Relaxed structures from a DFT study of Pb on Si's site in ZrSiO4 (I41/amd)

They can include metastable forms and reference structures, such as a clean host or a free molecule. Learned potentials proposed many of the starting structures, and made any amorphous part.

A periodic cell (O168PbSi41Zr42, charge -2), relaxed in r2SCAN:
252
Lattice="-13.2452 0 5.988 -6.6226 -13.2452 0 3.3113 3.3113 14.9701" pbc="T T T"
O -4.531 -8.308 0.312
Si -3.315 -4.963 0.747
O -6.634 -12.801 0.982
O -9.922 -12.808 1.83
O -3.313 -6.186 1.815
O -3.317 -3.745 1.819
Si -6.63 -4.956 2.235
Zr -3.295 -1.639 2.245
Pb -6.027 -11.094 2.254
O -5.416 -8.25 2.625
O -7.858 -8.273 2.671
O -1.222 -1.659 2.656
O -5.397 -1.65 2.674
O -12.015 -11.58 3.328
O -7.843 -4.962 3.317
O -5.407 -4.969 3.306
O -7.812 -11.583 3.508
Si -6.623 -8.276 3.723
Zr -9.939 -4.968 3.746
Zr -3.312 -4.969 3.731
Si -6.615 -1.653 3.746
Zr -9.784 -11.593 3.766
O -9.935 -9.493 4.16
O -9.937 -7.053 4.175
O -3.321 -7.06 4.17
O -9.933 -2.871 4.171
O -3.309 -2.887 4.171
O -3.303 -0.453 4.182
O -13.248 -9.486 4.819
O -6.553 -9.504 4.798
O -6.622 -7.061 4.804
O -13.235 -7.047 4.817
O -6.622 -2.879 4.809
O -6.624 -0.439 4.82
O -0.231 -0.558 4.934
Zr -13.219 -11.587 5.227
Si -9.933 -8.282 5.234
Zr -6.625 -4.974 5.23
Si -9.942 -1.652 5.247
Si -3.318 -1.67 5.248
Zr -6.595 -11.687 5.291
Zr -13.245 -4.941 5.26
O -15.325 -11.606 5.662
O -11.164 -11.582 5.688
O -17.771 -11.513 5.688
O -11.149 -4.964 5.665
O -8.713 -4.963 5.665
O -4.533 -4.971 5.653
O -2.09 -4.971 5.659
O -8.719 -11.616 5.756
O -15.335 -8.266 6.302
O -11.15 -8.282 6.315
O -8.711 -8.289 6.306
O -4.518 -8.269 6.339
O -11.152 -1.658 6.322
O -8.716 -1.653 6.31
O -4.549 -1.658 6.309
O -2.131 -1.719 6.36
Zr -13.246 -8.277 6.734
Zr -6.616 -8.306 6.721
Si -9.933 -4.96 6.739
Si -3.313 -4.968 6.722
Zr -6.631 -1.656 6.736
Zr -13.252 -1.524 6.716
Si -16.53 -11.583 6.752
Si -9.961 -11.593 6.767
O -6.631 -6.2 7.148
O -6.625 -3.759 7.148
O -13.251 -10.368 7.174
O -6.661 -10.357 7.198
O -13.246 -6.19 7.16
O -13.241 -3.741 7.158
O -6.62 0.433 7.168
O 0.03 0.414 7.207
O -16.463 -10.364 7.831
O -9.953 -10.37 7.839
O -9.932 -6.188 7.802
O -3.304 -6.184 7.795
O -3.33 -3.753 7.801
O -9.934 -3.745 7.814
O -9.947 0.435 7.818
O -3.344 0.432 7.84
Si -13.245 -11.594 8.242
Zr -16.561 -8.286 8.229
Zr -9.931 -8.282 8.231
Si -13.247 -4.956 8.221
Si -6.632 -4.98 8.218
Zr -3.322 -1.65 8.236
Si 0.01 1.66 8.246
Zr -3.306 -8.265 8.255
Zr -9.944 -1.64 8.251
O -7.832 -1.687 8.635
O -14.466 -8.272 8.658
O -12.024 -8.282 8.66
O -7.848 -8.269 8.655
O -5.4 -8.279 8.664
O -5.405 -1.652 8.658
O -1.22 -1.668 8.666
O -12.019 -1.619 8.711
O -14.436 -11.619 9.34
O -12.014 -11.589 9.31
O -14.468 -4.98 9.297
O -12.027 -4.99 9.298
O -7.848 -4.974 9.296
O -5.41 -4.978 9.284
O -1.213 1.638 9.318
O 1.238 1.682 9.306
Zr -9.93 -11.586 9.739
Si -13.247 -8.286 9.727
Si -6.628 -8.276 9.724
Zr -9.941 -4.973 9.725
Zr -3.311 -4.945 9.69
Si -13.273 -1.66 9.745
Si -6.63 -1.659 9.723
Si 0.008 -1.657 9.727
O -18.435 -12.313 9.896
Zr -16.554 -11.642 9.889
O -3.325 -2.85 10.132
O -16.584 -9.497 10.157
O -9.932 -9.497 10.166
O -9.942 -7.061 10.151
O -3.296 -7.034 10.151
O -9.947 -2.909 10.175
O -9.698 -0.497 10.181
O -3.311 -0.422 10.163
O -13.244 -9.505 10.802
O -6.638 -9.497 10.794
O -13.248 -7.071 10.801
O -6.636 -7.054 10.793
O -13.231 -2.926 10.777
O -6.633 -2.88 10.788
O -6.619 -0.448 10.808
O 0.008 -0.437 10.797
Si -16.565 -8.282 11.231
Si -9.945 -8.274 11.229
Si -3.306 -8.252 11.23
Zr -13.243 -4.981 11.211
Zr -6.625 -4.969 11.21
Si -9.9 -1.689 11.245
Si -3.311 -1.645 11.224
Zr -6.604 1.647 11.222
Zr 0.001 1.652 11.221
O -11.157 -4.985 11.648
O -4.528 -4.904 11.594
O -2.072 -4.837 11.552
O 2.088 1.617 11.634
O -15.298 -11.606 11.71
O -8.719 -4.982 11.651
O -4.527 1.663 11.659
O -2.093 1.654 11.651
O -17.737 -11.353 11.87
O -15.335 -8.287 12.294
O -11.165 -8.278 12.298
O -8.731 -8.265 12.304
O -4.554 -8.237 12.265
O -8.709 -1.712 12.348
O -11.15 -1.617 12.28
O -4.532 -1.645 12.294
O -2.087 -1.645 12.289
Si -3.278 -4.89 12.628
Zr -13.25 -8.288 12.726
Zr -6.648 -8.29 12.719
Si -9.94 -4.971 12.723
Zr -13.265 -1.685 12.727
Zr -6.62 -1.655 12.726
Zr 0.004 -1.658 12.722
Si -3.305 1.667 12.728
Si -16.487 -11.538 12.821
O -6.666 -10.398 13.109
O -13.231 -6.202 13.141
O -13.229 -3.766 13.136
O -6.675 -3.74 13.105
O -0.006 0.424 13.147
O -13.234 -10.372 13.16
O -6.601 -6.178 13.154
O -6.604 0.433 13.159
O -3.164 -6.141 13.595
O -3.317 -3.697 13.734
O -9.932 -10.358 13.795
O -9.948 -6.188 13.796
O -9.954 -3.748 13.792
O -9.891 0.448 13.843
O -3.308 0.448 13.797
O -16.396 -10.344 13.905
Zr -9.94 -8.271 14.235
Zr -3.399 -8.245 14.184
Si -13.234 -4.982 14.207
Si -6.658 -4.936 14.201
Zr -9.933 -1.653 14.233
Zr -3.314 -1.629 14.225
Si -6.604 1.652 14.231
Si -0.009 1.653 14.211
O -5.508 -8.441 14.537
O -12.018 -1.67 14.646
O -5.409 -1.65 14.643
O -1.223 -1.648 14.644
O -14.46 -8.263 14.65
O -12.028 -8.281 14.651
O -7.884 -8.267 14.669
O -7.841 -1.656 14.662
O -14.46 -4.972 15.258
O -12.024 -4.973 15.29
O -7.875 -4.975 15.273
O -5.461 -4.768 15.263
O -7.809 1.637 15.318
O -5.381 1.662 15.297
O -1.226 1.665 15.287
O 1.206 1.656 15.277
Zr -3.364 -4.955 15.572
Si -13.244 -8.277 15.725
Si -6.623 -8.294 15.709
O -3.928 -6.85 15.655
Zr -9.935 -4.97 15.723
Si -6.62 -1.654 15.728
Zr -9.913 1.66 15.749
Zr -3.301 1.676 15.728
O -9.931 -2.88 16.147
O -3.336 -2.836 16.111
O -9.935 -0.446 16.149
O -16.566 -9.483 16.169
O -9.939 -9.489 16.154
O -9.95 -7.053 16.153
O -3.314 -0.407 16.152
O -6.587 -7.047 16.746
O -13.243 -9.497 16.793
O -13.245 -7.051 16.787
O -13.227 -2.874 16.787
O -6.645 -2.861 16.813
O -6.602 -0.43 16.796
Si -9.92 -8.27 17.235
Zr -13.234 -4.962 17.199
Zr -6.608 -4.974 17.202
Si -9.934 -1.662 17.223
Zr -6.613 1.659 17.224
O -8.708 -4.963 17.639
O -11.146 -4.95 17.643
O -8.711 1.624 17.626
O -4.526 1.666 17.647
O -15.324 -8.278 18.269
O -11.158 -8.273 18.29
O -11.156 -1.662 18.29
O -8.714 -1.65 18.293
Zr -13.257 -8.27 18.73
Si -9.924 -4.955 18.716
Si -9.938 1.632 18.694
O -13.228 -6.171 19.112
O -13.258 -3.742 19.137
O -6.639 2.879 19.143
O -9.953 2.88 19.694
O -9.932 0.429 19.774
Si -13.246 -4.969 20.203
O -12.032 -1.659 20.632

A periodic cell (O168PbSi41Zr42, charge -1, atomic moments summing to 0.8 μB), relaxed in r2SCAN with forces of up to 0.11 eV/Å left:
252
Lattice="-13.2452 0 5.988 -6.6226 -13.2452 0 3.3113 3.3113 14.9701" pbc="T T T"
O -4.535 -8.289 0.308
Si -3.315 -4.963 0.748
O -6.653 -12.815 0.962
O -9.925 -12.809 1.827
O -3.321 -6.189 1.815
O -3.314 -3.747 1.822
Pb -6.212 -11.171 2.248
Si -6.626 -4.94 2.243
Zr -3.297 -1.643 2.248
O -5.422 -8.311 2.625
O -7.853 -8.27 2.665
O -5.395 -1.645 2.676
O -1.22 -1.643 2.669
O -12.026 -11.578 3.326
O -7.841 -4.956 3.32
O -5.404 -4.962 3.311
O -7.854 -11.619 3.535
Si -6.628 -8.282 3.727
Zr -9.936 -4.966 3.747
Zr -3.312 -4.965 3.734
Si -6.612 -1.649 3.749
Zr -9.852 -11.592 3.774
O -9.939 -9.491 4.165
O -9.934 -7.052 4.174
O -3.329 -7.065 4.163
O -9.93 -2.869 4.168
O -3.305 -2.883 4.173
O -3.314 -0.447 4.184
O -13.249 -9.488 4.82
O -6.569 -9.516 4.796
O -13.243 -7.054 4.82
O -6.612 -7.065 4.802
O -6.614 -2.876 4.813
O -6.623 -0.433 4.823
O -0.114 -0.524 4.92
Zr -13.236 -11.584 5.234
Si -9.934 -8.278 5.238
Zr -6.625 -4.968 5.231
Si -9.934 -1.653 5.245
Si -3.315 -1.666 5.25
Zr -6.626 -11.662 5.324
Zr -13.244 -4.953 5.258
O -15.341 -11.575 5.677
O -11.166 -11.581 5.686
O -17.793 -11.534 5.686
O -11.15 -4.964 5.667
O -8.712 -4.963 5.665
O -4.533 -4.969 5.654
O -2.091 -4.972 5.657
O -8.725 -11.6 5.764
O -15.344 -8.293 6.315
O -11.15 -8.278 6.317
O -8.71 -8.289 6.307
O -4.523 -8.279 6.332
O -11.149 -1.66 6.318
O -8.71 -1.658 6.311
O -4.54 -1.66 6.316
O -2.113 -1.689 6.344
Zr -13.245 -8.276 6.735
Zr -6.618 -8.292 6.727
Si -9.932 -4.962 6.739
Si -3.313 -4.966 6.723
Zr -6.628 -1.654 6.737
Zr -13.246 -1.568 6.714
Si -16.557 -11.594 6.751
Si -9.968 -11.587 6.775
O -6.63 -6.196 7.147
O -6.625 -3.754 7.149
O -13.24 -10.366 7.171
O -6.64 -10.363 7.195
O -13.25 -6.191 7.165
O -13.243 -3.744 7.164
O -6.613 0.437 7.166
O 0.005 0.417 7.214
O -9.962 -10.364 7.843
O -9.931 -6.186 7.805
O -3.308 -6.184 7.794
O -9.933 -3.746 7.814
O -3.321 -3.748 7.798
O -9.926 0.426 7.814
O -3.346 0.437 7.843
O -16.593 -10.388 7.854
Si -13.226 -11.59 8.237
Zr -16.559 -8.28 8.232
Zr -9.935 -8.275 8.236
Zr -3.305 -8.27 8.243
Si -13.247 -4.96 8.229
Si -6.631 -4.975 8.218
Zr -9.937 -1.647 8.245
Zr -3.317 -1.648 8.237
Si 0.01 1.66 8.257
O -7.834 -1.67 8.646
O -14.472 -8.289 8.661
O -12.029 -8.279 8.66
O -7.846 -8.273 8.655
O -5.402 -8.277 8.662
O -1.22 -1.667 8.667
O -12.017 -1.612 8.696
O -5.403 -1.649 8.659
O -14.427 -11.598 9.324
O -12.008 -11.587 9.315
O -14.469 -4.98 9.302
O -12.028 -4.984 9.304
O -7.846 -4.97 9.297
O -5.409 -4.973 9.282
O -1.213 1.654 9.324
O 1.24 1.67 9.31
Zr -9.925 -11.581 9.744
Si -13.25 -8.286 9.73
Si -6.627 -8.275 9.727
Zr -9.94 -4.97 9.726
Zr -3.311 -4.943 9.691
Si -13.258 -1.655 9.743
Si -6.625 -1.651 9.727
Si 0.007 -1.656 9.73
O -18.447 -12.132 9.76
Zr -16.488 -11.623 9.863
O -3.301 -7.036 10.142
O -3.32 -2.849 10.136
O -16.57 -9.503 10.17
O -9.932 -9.492 10.168
O -9.94 -7.057 10.153
O -9.943 -2.898 10.171
O -9.776 -0.476 10.192
O -3.306 -0.418 10.164
O -13.241 -9.503 10.806
O -6.634 -9.498 10.795
O -13.252 -7.069 10.801
O -6.634 -7.051 10.794
O -13.238 -2.912 10.782
O -6.626 -2.872 10.793
O -6.619 -0.437 10.808
O 0.005 -0.435 10.8
Si -16.562 -8.278 11.233
Si -9.943 -8.269 11.232
Si -3.307 -8.258 11.21
Zr -13.242 -4.979 11.217
Zr -6.626 -4.963 11.211
Si -3.309 -1.641 11.224
Zr -6.587 1.654 11.233
Zr 0.006 1.653 11.23
Si -9.905 -1.686 11.25
O -8.718 -4.976 11.649
O -4.532 -4.897 11.593
O -2.077 -4.856 11.566
O 2.094 1.613 11.632
O -15.286 -11.592 11.708
O -11.155 -4.978 11.65
O -4.517 1.668 11.663
O -2.085 1.662 11.657
O -17.741 -11.501 11.832
O -15.335 -8.278 12.297
O -11.164 -8.273 12.3
O -8.727 -8.264 12.306
O -4.551 -8.257 12.252
O -8.702 -1.699 12.339
O -11.142 -1.641 12.301
O -4.529 -1.636 12.295
O -2.086 -1.64 12.292
Si -3.291 -4.895 12.634
Zr -13.247 -8.283 12.728
Zr -6.65 -8.283 12.715
Si -9.937 -4.969 12.723
Zr -13.252 -1.684 12.736
Zr -6.618 -1.653 12.727
Zr 0.005 -1.658 12.724
Si -3.297 1.675 12.733
Si -9.867 1.674 12.807
O -6.649 -10.39 13.121
O -13.234 -6.199 13.143
O -6.608 -6.175 13.148
O -13.232 -3.762 13.137
O -6.665 -3.736 13.111
O -0.002 0.427 13.149
O -13.222 -10.369 13.159
O -6.597 0.436 13.159
O -3.22 -6.143 13.616
O -3.311 -3.692 13.736
O -9.926 -10.352 13.802
O -9.943 -6.186 13.797
O -9.942 -3.751 13.797
O -9.865 0.434 13.85
O -3.302 0.456 13.8
O -16.447 -10.356 13.871
Zr -3.381 -8.273 14.139
Zr -9.942 -8.267 14.233
Si -13.234 -4.978 14.21
Si -6.652 -4.938 14.2
Zr -9.925 -1.662 14.238
Zr -3.31 -1.613 14.218
Si -6.598 1.657 14.231
Si -0.004 1.653 14.215
O -5.49 -8.391 14.546
O -14.461 -8.27 14.649
O -5.4 -1.651 14.645
O -1.223 -1.645 14.644
O -12.028 -8.277 14.651
O -7.876 -8.267 14.668
O -12.016 -1.665 14.651
O -7.833 -1.659 14.659
O -14.461 -4.969 15.264
O -12.022 -4.971 15.29
O -7.864 -4.976 15.28
O -5.442 -4.806 15.258
O -7.808 1.653 15.311
O -5.379 1.663 15.301
O -1.221 1.666 15.29
O 1.212 1.651 15.283
Zr -3.343 -4.892 15.58
Si -13.245 -8.276 15.725
Si -6.622 -8.29 15.711
O -3.85 -6.851 15.686
Zr -9.934 -4.97 15.724
Si -6.613 -1.654 15.727
Zr -9.906 1.651 15.742
Zr -3.299 1.681 15.733
O -3.321 -2.829 16.125
O -16.558 -9.49 16.151
O -9.942 -9.486 16.153
O -9.951 -7.051 16.151
O -9.929 -2.882 16.15
O -9.931 -0.451 16.155
O -3.311 -0.403 16.15
O -13.242 -9.495 16.797
O -13.249 -7.052 16.788
O -6.579 -7.049 16.758
O -13.23 -2.872 16.791
O -6.633 -2.863 16.809
O -6.604 -0.43 16.794
Si -9.931 -8.268 17.231
Zr -13.235 -4.96 17.199
Zr -6.614 -4.969 17.205
Si -9.931 -1.666 17.228
Zr -6.606 1.659 17.222
O -11.148 -4.956 17.643
O -8.71 -4.964 17.641
O -8.704 1.619 17.622
O -4.522 1.668 17.651
O -15.329 -8.279 18.259
O -11.162 -8.271 18.295
O -11.154 -1.662 18.295
O -8.711 -1.657 18.297
Zr -13.253 -8.268 18.725
Si -9.928 -4.959 18.715
Si -9.93 1.621 18.688
O -13.244 -6.174 19.114
O -13.246 -3.743 19.138
O -6.632 2.883 19.147
O -9.944 2.87 19.691
O -9.929 0.425 19.777
Si -13.245 -4.97 20.201
O -12.03 -1.66 20.635

A periodic cell (O168PbSi41Zr42, charge +3, atomic moments summing to 0.8 μB), relaxed in r2SCAN:
252
Lattice="-13.2452 0 5.988 -6.6226 -13.2452 0 3.3113 3.3113 14.9701" pbc="T T T"
O -4.566 -8.318 0.34
Si -3.309 -4.957 0.745
O -7.021 -10.19 0.87
O -10.018 -12.806 1.825
O -3.331 -6.191 1.814
O -3.298 -3.75 1.828
O -7.373 -12.412 2.112
Pb -5.639 -10.71 2.148
Si -6.613 -4.913 2.252
Zr -3.329 -1.659 2.253
O -7.854 -8.201 2.623
O -5.434 -8.487 2.651
O -1.202 -1.693 2.674
O -5.405 -1.643 2.68
O -7.826 -11.886 3.252
O -12.055 -11.577 3.335
O -7.831 -4.957 3.321
O -5.393 -4.951 3.318
Zr -10.025 -11.599 3.724
Si -6.69 -8.293 3.736
Zr -9.929 -4.964 3.751
Zr -3.308 -4.951 3.753
Si -6.623 -1.644 3.754
O -9.906 -9.509 4.14
O -3.337 -7.087 4.145
O -9.937 -7.066 4.16
O -9.937 -2.854 4.182
O -3.306 -2.871 4.167
O -3.306 -0.438 4.16
O -6.669 -9.62 4.676
O -13.26 -9.519 4.817
O -13.244 -7.086 4.82
O -6.582 -7.1 4.802
O -6.616 -2.869 4.818
O -6.626 -0.423 4.826
O -0.019 -0.463 4.866
Si -9.916 -8.292 5.222
Zr -13.235 -5.004 5.224
Zr -6.619 -4.96 5.232
Si -3.299 -1.653 5.243
Zr -13.25 -11.599 5.262
Si -9.942 -1.64 5.26
Zr -6.529 -11.658 5.354
O -15.444 -11.582 5.631
O -8.678 -11.595 5.577
O -2.09 -4.969 5.647
O -11.141 -11.586 5.659
O -11.153 -4.972 5.669
O -8.711 -4.975 5.657
O -4.527 -4.968 5.651
O -18.049 -11.672 6.09
O -15.359 -8.318 6.326
O -11.136 -8.309 6.296
O -8.682 -8.291 6.281
O -4.538 -8.326 6.3
O -8.714 -1.655 6.324
O -2.075 -1.667 6.309
O -11.157 -1.638 6.349
O -4.523 -1.642 6.307
Si -9.875 -11.589 6.694
Zr -13.218 -8.301 6.719
Si -9.928 -4.981 6.734
Si -3.306 -4.964 6.723
Zr -6.611 -1.665 6.741
Si -16.548 -11.693 6.778
Zr -6.611 -8.276 6.755
Zr -13.243 -1.816 6.784
O -6.624 -6.195 7.141
O -6.624 -3.755 7.142
O -13.252 -10.386 7.155
O -6.58 -10.378 7.168
O -13.245 -6.226 7.154
O -13.232 -3.801 7.168
O -6.628 0.442 7.159
O 0.046 0.433 7.204
O -16.652 -10.413 7.843
O -9.865 -10.372 7.771
O -9.923 -6.207 7.795
O -3.31 -6.186 7.787
O -9.938 -3.761 7.808
O -3.306 -3.738 7.79
O -3.242 0.443 7.772
O -9.802 0.402 7.888
Si -13.181 -11.595 8.239
Zr -9.913 -8.29 8.219
Zr -3.292 -8.269 8.232
Zr -16.473 -8.215 8.238
Si -13.241 -5.03 8.245
Si -6.627 -4.972 8.216
Zr -3.294 -1.638 8.223
Zr -9.898 -1.695 8.261
Si 0.061 1.664 8.27
O -12.012 -8.307 8.64
O -7.82 -8.284 8.643
O -12.035 -1.583 8.647
O -5.388 -1.632 8.648
O -14.446 -8.305 8.657
O -5.385 -8.274 8.659
O -7.82 -1.67 8.66
O -1.198 -1.656 8.664
O -14.381 -11.569 9.335
O -11.952 -11.591 9.287
O -14.47 -5.002 9.295
O -12.02 -5 9.3
O -7.845 -4.968 9.29
O -5.405 -4.971 9.277
O -1.166 1.665 9.322
O 1.276 1.673 9.342
O -18.432 -11.875 9.627
Zr -9.868 -11.583 9.707
Si -13.214 -8.3 9.73
Si -6.609 -8.276 9.729
Zr -9.93 -4.993 9.729
Zr -3.314 -4.929 9.683
Si -6.598 -1.645 9.732
Si 0.018 -1.648 9.744
Si -13.233 -1.657 9.753
Zr -16.348 -11.678 9.927
O -9.916 -9.501 10.137
O -9.933 -7.071 10.139
O -3.269 -7.02 10.146
O -3.305 -2.84 10.135
O -3.286 -0.408 10.136
O -16.538 -9.531 10.151
O -9.947 -2.902 10.162
O -9.854 -0.484 10.213
O -13.221 -9.515 10.805
O -6.612 -9.49 10.809
O -13.237 -7.073 10.788
O -6.628 -7.054 10.794
O -13.209 -2.896 10.792
O -6.605 -2.864 10.798
O -6.609 -0.422 10.805
O 0.032 -0.429 10.819
Si -16.559 -8.305 11.222
Si -9.939 -8.285 11.213
Si -3.278 -8.238 11.203
Zr -13.234 -4.984 11.225
Zr -6.632 -4.955 11.2
Si -3.297 -1.623 11.212
Si -9.914 -1.712 11.268
Zr -6.515 1.652 11.261
Zr 0.039 1.658 11.256
O -11.152 -4.977 11.648
O -8.717 -4.974 11.644
O -4.542 -4.888 11.588
O -2.084 -4.876 11.593
O -15.244 -11.613 11.744
O -4.473 1.677 11.651
O -2.044 1.674 11.653
O 2.12 1.736 11.731
O -17.686 -11.602 11.8
O -15.338 -8.283 12.288
O -11.153 -8.285 12.288
O -8.721 -8.275 12.289
O -4.528 -8.236 12.255
O -11.139 -1.664 12.326
O -8.696 -1.697 12.333
O -4.515 -1.607 12.29
O -2.079 -1.618 12.29
Si -3.315 -4.862 12.628
Zr -13.238 -8.284 12.716
Zr -6.669 -8.279 12.701
Si -9.934 -4.967 12.721
Zr -6.608 -1.653 12.73
Zr 0.007 -1.658 12.733
Si -3.258 1.695 12.724
Zr -13.23 -1.689 12.753
Si -9.837 1.646 12.838
O -13.238 -6.196 13.136
O -6.611 -6.188 13.138
O -13.236 -3.761 13.139
O -6.659 -3.742 13.121
O -13.208 -10.371 13.171
O -6.624 -10.365 13.162
O -6.572 0.437 13.175
O 0.04 0.435 13.171
O -3.308 -6.098 13.66
O -3.325 -3.664 13.735
O -9.899 -10.342 13.802
O -9.936 -6.185 13.794
O -9.933 -3.753 13.802
O -3.281 0.479 13.798
O -16.466 -10.363 13.871
O -9.847 0.423 13.885
Zr -3.425 -8.15 14.069
Zr -9.935 -8.26 14.214
Si -13.24 -4.979 14.212
Si -6.672 -4.956 14.189
Zr -3.3 -1.563 14.2
Si -6.593 1.657 14.249
Si 0.02 1.661 14.235
Zr -9.911 -1.664 14.256
O -5.42 -8.359 14.609
O -14.452 -8.272 14.634
O -12.013 -8.272 14.638
O -7.846 -8.245 14.638
O -1.214 -1.641 14.644
O -12.006 -1.661 14.664
O -7.82 -1.65 14.662
O -5.378 -1.657 14.658
O -5.442 -4.884 15.245
O -14.46 -4.966 15.276
O -12.028 -4.968 15.293
O -7.861 -4.982 15.292
O -1.201 1.648 15.306
O -7.805 1.655 15.34
O -5.374 1.665 15.318
O 1.238 1.676 15.324
Zr -3.405 -4.779 15.562
Si -13.234 -8.274 15.698
Si -6.628 -8.288 15.708
Zr -9.948 -4.963 15.714
Si -6.602 -1.647 15.729
Zr -3.299 1.692 15.727
Zr -9.89 1.667 15.795
O -9.929 -9.483 16.149
O -9.938 -7.046 16.147
O -3.271 -2.82 16.145
O -3.307 -0.391 16.149
O -16.517 -9.47 16.157
O -9.923 -2.875 16.159
O -9.922 -0.421 16.201
O -13.228 -9.485 16.79
O -13.237 -7.058 16.779
O -6.567 -7.07 16.785
O -13.231 -2.867 16.807
O -6.618 -2.867 16.802
O -6.605 -0.43 16.811
Si -9.943 -8.264 17.208
Zr -6.647 -4.952 17.201
Zr -13.249 -4.948 17.199
Si -9.925 -1.66 17.236
Zr -6.61 1.651 17.239
O -11.169 -4.981 17.65
O -8.72 -4.986 17.645
O -8.699 1.733 17.723
O -4.536 1.687 17.663
O -15.333 -8.253 18.323
O -11.155 -8.272 18.29
O -11.142 -1.675 18.314
O -8.709 -1.669 18.311
Zr -13.2 -8.276 18.629
Si -9.944 -4.988 18.709
Si -9.917 1.731 18.806
O -13.314 -6.228 19.153
O -13.257 -3.769 19.155
O -6.656 2.922 19.185
O -9.92 0.456 19.826
O -9.939 2.924 19.957
Si -13.275 -4.997 20.216
O -12.011 -1.667 20.65
